First-principles data

According to DFT (LDA), an orthorhombic ordered Zr0.5Ti0.5Si2(010) slab [#38] (slab thickness = 7.2 Å) has a N(E) within ~0.2 eV of EF of 0.668 states/eV per atom.
According to DFT-r2SCAN, FeSi-type ruthenium monosilicide has a theoretical largest gap near EF of 0.299 eV and a theoretical energy gap between occupied and unoccupied states of 0.299 eV. In the lab, it shows a band gap of 0.26 eV (electrical transport).